Simulation summary

## SiCl4 [I-43m]
RS-DDH results
theoretical smallest direct gap: 10.38 eV

## TiS2, two-dimensional structure
r²SCAN results
theoretical smallest direct gap: 0.670 eV

## InGa3Al4N8 [P3m1], at 12 GPa
PBEsol results
theoretical smallest direct gap: 1.442 eV

## Pb2SnO4 [I4/mmm], at 3 GPa
AM05 results
theoretical smallest direct gap: 2.133 eV

## MgCdCl2 [P63/mmc]
HISS results
remark: doubtful: the gap is so narrow that the bands may be crossed or inverted
theoretical smallest direct gap: 0.952 eV

## SnPb2TeO4Br2 [Amm2], -2.4% biaxial strain in the (100) plane
HSE06 results
theoretical smallest direct gap: 2.447 eV
hole mass (harmonic mean over directions): 0.992 m_e
energy relative to the unstrained cell: 7.236 meV/atom
mean in-plane stress, positive in tension: -2.492 GPa

## Ca2SnMg2Se5 [I4mm], on the lattice of Pb2SnMg2Se5
r²SCAN+rVV10 results
theoretical smallest direct gap: 0.724 eV

## chalcopyrite MgSiAs2 [I-42d]
LAK results
theoretical smallest direct gap: 1.813 eV
experimental value: band gap 1.83 eV